DFT results

DFT (PBE) gives yttrium thallium zinc phosphide (Y3TlZnP4) in P-43m, no. 215 (at p = 2 GPa) a lattice constant a of 6.388 Å, a density of 4.207 g/cm³, a mean distance to the nearest neighbour of 2.619 Å, a shortest distance from Zn to its first shell of neighbours of 2.494 Å, a longest distance from Zn to its first shell of neighbours of 2.494 Å and a change in volume of -4.539 %.
r2SCAN meta-GGA predicts that HfTiC2 in C2/m has a lattice constant a of 10.54 Å, a lattice constant b of 3.183 Å, a lattice constant c of 5.504 Å, a density of 9.141 g/cm³, a mean distance to the nearest neighbour of 2.216 Å and a β of the conventional cell of 99.94 °.
DFT (PBE) gives scandium indium nitride (Sc2InN3) in C2/m, no. 12 a lattice constant a of 16.79 Å, a lattice constant b of 3.245 Å, a lattice constant c of 5.621 Å, a density of 5.666 g/cm³, a mean distance to the nearest neighbour of 2.257 Å and a β of the conventional cell of 109.1 °.
DFT (PBEsol) predicts that cobalt hafnium silicide (Co4Hf4Si7) in I4/mmm, no. 139 (under uniaxial strain of +2% in the [001] direction) has a lattice constant a of 12.69 Å, a lattice constant c of 5.088 Å, a density of 9.289 g/cm³, a mean distance to the nearest neighbour of 2.451 Å, a shortest distance from Hf to its first shell of neighbours of 2.671 Å and a longest distance from Hf to its first shell of neighbours of 3.491 Å. Measurements on unstrained Co4Hf4Si7 (Co4Zr4Ge7 type, I4/mmm) find a = 12.73, c = 5.02 Å.
DFT (PBE) predicts that Al6AsP2Sb3 in Cm, no. 8 (under uniaxial strain of -1.6% in the [001] direction) has a lattice constant a of 7.209 Å, a lattice constant b of 12.57 Å, a lattice constant c of 7.133 Å, a density of 3.601 g/cm³, a mean distance to the nearest neighbour of 2.474 Å and a shortest distance from P to its first shell of neighbours of 2.382 Å.
r2SCAN meta-GGA predicts that Ge7Se6Te in C2/m has a lattice constant a of 17.52 Å, a lattice constant b of 4.012 Å, a lattice constant c of 9.810 Å, a density of 5.765 g/cm³, a mean distance to the nearest neighbour of 2.764 Å and a β of the conventional cell of 112.0 °.
DFT (PBE) gives Nb2V2CN3 in Cm, no. 8 (under uniaxial strain of -1% in the [001] direction) a lattice constant a of 10.13 Å, a lattice constant b of 3.066 Å, a lattice constant c of 5.238 Å, a density of 7.085 g/cm³, a mean distance to the nearest neighbour of 2.053 Å and a shortest distance from Nb to its first shell of neighbours of 2.058 Å.
DFT (PBEsol) predicts that yttrium scandium gallium nitride (YSc4GaN6) in P4mm, no. 99 (under uniaxial strain of -1% in the [001] direction) has a lattice constant a of 3.198 Å, a lattice constant c of 13.54 Å, a density of 5.067 g/cm³, a mean distance to the nearest neighbour of 2.156 Å, a shortest distance from N to its first shell of neighbours of 2.033 Å and a longest distance from N to its first shell of neighbours of 2.469 Å.
DFT (PBEsol) gives NaYIr5Ag5 in Cmm2 (at 9 GPa) a lattice constant a of 5.216 Å, a lattice constant b of 9.156 Å, a lattice constant c of 8.657 Å, a density of 12.95 g/cm³, a mean distance to the nearest neighbour of 2.608 Å and a shortest distance from Na to its first shell of neighbours of 2.726 Å.
PBE+D3(BJ) predicts that zirconium platinum sulfide (ZrPtS4) in C2/m, no. 12 (under biaxial strain of +1.5% in the (100) plane) has a lattice constant a of 12.49 Å, a lattice constant b of 3.643 Å, a lattice constant c of 5.939 Å, a density of 5.615 g/cm³, a mean distance to the nearest neighbour of 2.454 Å and a shortest distance from S to its first shell of neighbours of 2.432 Å.
DFT (PBE) predicts that MnVN2 in R-3m (-1% uniaxial strain along [11-20]) has a lattice constant a of 2.891 Å, a lattice constant c of 14.49 Å, a density of 6.400 g/cm³, a mean distance to the nearest neighbour of 2.049 Å, a shortest distance from V to its first shell of neighbours of 2.060 Å and a longest distance from V to its first shell of neighbours of 2.070 Å.
DFT (PBEsol) gives zinc tin oxide (ZnSnO3) in C2/m, no. 12 a lattice constant a of 11.13 Å, a lattice constant b of 3.219 Å, a lattice constant c of 8.184 Å, a density of 5.709 g/cm³, a mean distance to the nearest neighbour of 1.982 Å and a β of the conventional cell of 112.9 °.
DFT (PBE) gives MgHfSi2O7 in C2, no. 5 (under biaxial strain of +2.4% in the (010) plane) a lattice constant a of 6.737 Å, a lattice constant b of 8.344 Å, a lattice constant c of 4.875 Å, a density of 4.627 g/cm³, a mean distance to the nearest neighbour of 1.726 Å and a shortest distance from Hf to its first shell of neighbours of 2.041 Å.
DFT (PBEsol) predicts that SrPb in Cmcm has a lattice constant a of 5.038 Å, a lattice constant b of 12.19 Å, a lattice constant c of 4.612 Å, a density of 6.913 g/cm³, a mean distance to the nearest neighbour of 3.262 Å and a shortest distance from Sr to its first shell of neighbours of 3.432 Å. Experiment gives it a = 5.018, b = 12.23, c = 4.648 Å (on the paper's own axes).
DFT (PBE) predicts that MgZn4SeTe4 in Imm2 (-2.4% uniaxial strain along [001]) has a lattice constant a of 4.393 Å, a lattice constant b of 4.395 Å, a lattice constant c of 30.06 Å, a density of 5.008 g/cm³, a mean distance to the nearest neighbour of 2.641 Å and a shortest distance from Mg to its first shell of neighbours of 2.772 Å.
DFT (PBEsol) predicts that BaSrTi2O6 in P4/mmm (-0.5% uniaxial strain along [001]) has a lattice constant a of 3.942 Å, a lattice constant c of 7.829 Å, a density of 5.688 g/cm³, a mean distance to the nearest neighbour of 2.116 Å, a shortest distance from Sr to its first shell of neighbours of 2.732 Å and a longest distance from Sr to its first shell of neighbours of 2.787 Å.